Measurements on Mn2SiO4 (Pnma) find a refractive index of 1.807 (tephroite, natural mineral) and a size of the birefringence of 0.0423 (at 589 nm, immersion).
Q: What does HSE06 give for Mn2SiO4 (manganese orthosilicate) [Pnma, orthorhombic]?
A: The electronic dielectric constant is 3.25, the optical refractive index is 1.80, the birefringence magnitude is 0.041, the optical reflectivity at photon energies below Eg is 0.082 and the electronic polarizability is 8.32 Å³ per formula unit.

Q: What does PBEsol+U give for SrCuF4 [I4/mcm]?
A: The electronic dielectric constant is 2.47, the vibrational part of the static dielectric constant is 4.55, the optical refractive index is 1.57, the birefringence magnitude is 0.035, the optical reflectivity at photon energies below Eg is 0.049 and the electronic polarizability is 6.60 Å³ per formula unit.

Q: What does r²SCAN and r²SCAN+rVV10 give for C8H22Al2F2N2O8P2 [P-1]?
A: The electronic dielectric constant is 2.27, the vibrational part of the static dielectric constant is 1.60, the optical refractive index is 1.51, the birefringence magnitude is 0.013, the optical reflectivity at photon energies below Eg is 0.041 and the electronic polarizability is 29.9 Å³ per formula unit.

Q: What does HSE06 give for AgPF6 (silver hexafluorophosphate) [R-3m, rhombohedral]?
A: The electronic dielectric constant is 2.18, the optical refractive index is 1.48, the birefringence magnitude is 0.025, the optical reflectivity at photon energies below Eg is 0.037 and the electronic polarizability is 6.16 Å³ per formula unit.

Experimentally, CaZrSi2O7 (C2) has a refractive index of 1.736 (gittinsite, at 589 nm).
Task: estimate the HSE06 result for CaZrSi2O7 [C2].
Answer: electronic dielectric constant 3.05, optical refractive index 1.75, birefringence magnitude 0.041, optical reflectivity at photon energies below Eg 0.074 and electronic polarizability 13.2 Å³ per formula unit

Q: What does HSE06 give for MgCd3S4 [P-43m]?
A: The electronic dielectric constant is 4.74, the optical refractive index is 2.18, the birefringence magnitude is 0.000, the optical reflectivity at photon energies below Eg is 0.137 and the electronic polarizability is 25.8 Å³ per formula unit.

Q: What does HSE06 give for Hf2TiO6 [P4_2/mnm, tetragonal]?
A: The electronic dielectric constant is 4.67, the optical refractive index is 2.16, the birefringence magnitude is 0.122, the optical reflectivity at photon energies below Eg is 0.135 and the electronic polarizability is 14.0 Å³ per formula unit.

As measured, MoS2 (P63/mmc) has an electronic permittivity of 15.2 (single crystal, in the basal plane, oscillator fit to polarized infrared reflectance). As measured, MoS2 (hexagonal, P63/mmc) has a refractive index of 4.7 (at 589 nm, single value for anisotropic crystal). As measured, MoS2 (layered, uniaxial, P63/mmc) has a size of the birefringence of 1.34 (at 1550 nm, optically negative, spectroscopic ellipsometry).
Task: estimate the HSE06 result for MoS2 [P-6m2].
Answer: electronic dielectric constant 10.8, optical refractive index 3.29, birefringence magnitude 1.533, optical reflectivity at photon energies below Eg 0.285 and electronic polarizability 10.2 Å³ per formula unit